With r2SCAN, we obtain for a (100)-oriented slab of CaPd₂As₂ (around 9 Å in thickness, indices relative to the ordered structure's axes, outermost As exchanged for Si) a vacuum work function of 4.1 eV.
Calculations on the (0001) surface of hcp Cu (P63/mmc) (16.5 Å film) with MS2 yield a vacuum work function of 4.9 eV. Experimentally, Cu (Fm-3m) has a work function of 4.7 eV (approximate value, photoelectric).
Calculations on a (100) slab of ordered Sc₀.₄In₀.₄Al₀.₂N (C2/m, #12) (13.7 Å slab) with PBEsol yield a vacuum work function of 5.1 eV.
With TPSS, we obtain for a (110) slab of NbN (I4₁md, #109) (4.1 Å slab) a vacuum work function of 2.7 eV. Experimentally, NbN (phase not stated) has a work function of 3.92 eV.
Calculations on a (110) slab of TiVC₂ (P4/mmm, #123) (12.6 Å slab) with r2SCAN yield a vacuum work function of 4.1 eV.
With PBEsol, we obtain for an As_S center in a sheet of PtSSe (8.33% As substitution) (remark: doubtful) a vacuum work function of 5.7 eV.
With r2SCAN, we obtain for an isolated sheet of 2H-TaS₂ (P6₃/mmc, #194) (3-layer) a vacuum work function of 6.1 eV. As measured, TaS2 (P63/mmc) has a work function of 5.6 eV.
Calculations on a (001) slab of B20-type MnGe (9.2 Å slab) with RPBE yield a vacuum work function of 4.1 eV.
With PBE, we obtain for a (100) slab of tetragonal rutile VO₂ (4.5 Å slab) a vacuum work function of 5.2 eV. When VO2 (P21/c) is measured, the work function is 4.81 eV.
Calculations on a (112̄0) slab of NiCu₂Al (P3m1, #156) (6.7 Å slab) with PBE yield a vacuum work function of 4.5 eV.
Calculations on a (100) slab of Ti₂Co₄AgAl (Cmmm, #65) (6.0 Å slab) with PBE yield a vacuum work function of 4.2 eV.
Calculations on the (110) surface of RuRhAgAl (F-43m) (8.7 Å film) with PW91 yield a vacuum work function of 4.7 eV.
With r2SCAN+D3(BJ), we obtain for a sheet of NbZrS2Te2 (P2/m) (1 layer) a vacuum work function of 4.9 eV.
Calculations on an isolated sheet of NbWSe₄ (C2/m, #12) (layer count 1) with PBE yield a vacuum work function of 5.4 eV.
With LDA, we obtain for the (11-20) surface of NiAl (R-3m) (8.1 Å film) a vacuum work function of 4.4 eV. In the lab, NiAl (CsCl structure (B2), Pm-3m) shows a work function of 4.81 eV ((110) face, photoemission low-energy cutoff).
With r2SCAN, we obtain for a (110) slab of CsCl-type CoTi (4.2 Å slab) (remark: doubtful) a vacuum work function of 4.2 eV.
Calculations on a (100) slab of VWN₂ (Imm2, #44) (7.1 Å slab) with PBE yield a vacuum work function of 4.5 eV.
Calculations on a (010) slab of HfTaNbC₃ (Imm2, #44) (4.5 Å slab) with PBEsol yield a vacuum work function of 3.3 eV.
With r2SCAN, we obtain for a (110) slab of ordered W₀.₅Mo₀.₅GeSi (C2/m, #12) (6.0 Å slab) a vacuum work function of 5.0 eV.
Calculations on a (112̄0) slab of O3-type NaRuO₂ (4.7 Å slab) with r2SCAN yield a vacuum work function of 2.8 eV.
Calculations on a (101̄0)-oriented slab of Ti (about 13 Å thick, with aluminum in place of the outermost titanium) with r2SCAN yield a vacuum work function of 4.7 eV.
Calculations on the (11-20) surface of hexagonal WC (P-6m2) (5.8 Å film) with PBE yield a vacuum work function of 4.6 eV. Experiment gives WC (P-6m2) a work function of 4.3 eV.
With PBEsol, we obtain for a (100) slab of Rh₃Te₂ (Cmcm, #63) (5.5 Å slab) a vacuum work function of 4.9 eV.
Calculations on an isolated sheet of TaWS₄ (Pmma, #51) (2-layer) with PBE+D3(BJ) yield a vacuum work function of 5.8 eV.
Calculations on a (0001) slab of WPb₂ (P6₂22, #180) (12.7 Å slab) with PBE yield a vacuum work function of 4.1 eV.
Calculations on a S_Te center (next to 2 Hf and 1 Te) in a sheet of HfTe₅ (10% S substitution) with r2SCAN+rVV10 (remark: doubtful: the k-mesh, or the interpolation on it, may be too coarse) yield a vacuum work function of 4.5 eV.
Calculations on the (010) surface of NbMnP (Pnma) (7.2 Å film) with r2SCAN (remark: doubtful) yield a vacuum work function of 4.2 eV.
With PBEsol, we obtain for a (110) slab of ordered Hf₀.₅Ti₀.₅N (P4/mmm, #123) (6.6 Å slab) a vacuum work function of 2.5 eV.
Calculations on a (010) slab of NiAg₂Cu₂Al₅ (Cm, #8) (6.1 Å slab) with r2SCAN yield a vacuum work function of 4.7 eV.
Calculations on a sheet of TaSn2S3Se3 with PBEsol (remark: doubtful) yield a vacuum work function of 5.5 eV.
Calculations on a (110) slab of ordered Hg₀.₅Zn₀.₅O (Cmmm, #65) (18.3 Å slab) with r2SCAN yield a vacuum work function of 5.8 eV.
With PBE, we obtain for a (101̄0) slab of Ta₂VC₃ (P3̄m1, #164) (10.8 Å slab) a vacuum work function of 4.2 eV.